First-principles data

At the MACE-MPA-0+D3(BJ) (machine-learned potential) level, spinel CdGa2O4 [Fd-3m] shows a GH of 53.13 GPa, an isotropic Young's modulus in the Voigt–Reuss–Hill (VRH) scheme of 143.3 GPa, a C11 of 192.4 GPa, a C12 of 140.9 GPa and a C44 of 85.90 GPa.

As measured, V2O5 (Pmmn) has a volume of 12.91 Å³/atom (diffraction). According to DFT (LDA), alpha-V2O5 (remark: doubtful: it relaxed to a cell whose proportions differ from the given one's by over 8%) has an atomic volume of 11.6 Å³/atom.

At the HSE06@PBE level, Y2Se2HI [Pmm2] shows a computed largest energy gap near the Fermi level of 1.122 eV and a computed electronic gap between occupied and empty levels of 1.122 eV.

According to DFT (LDA), MgZnO2 [P-4m2] has a cell parameter a of 3.216 Å and a lattice parameter c of 4.428 Å.

According to PET-OMat-S (machine-learned potential), substitutional Fe on the Mo site in HfZrWMo3 [R3m] (on 1 of 12 sublattice sites) has an energy of substitution of 0.15 eV.

At the DFT-PBEsol level, the (101) surface plane of PtGe4 [P4/nbm] (3.8 Å thick film) shows a surface energy per unit area of 0.74 J/m2.

At the PET-MAD-S 1.6 (machine-learned potential) level, Li3AgAuF5 [Imm2] shows a highest Gamma-point phonon wavenumber of the calculated cell of 520.8 cm-1.

At the DFT-PBEsol level, CdCoF4 [Cmmm] shows a max. atomic spin moment ms of 2.674 μB.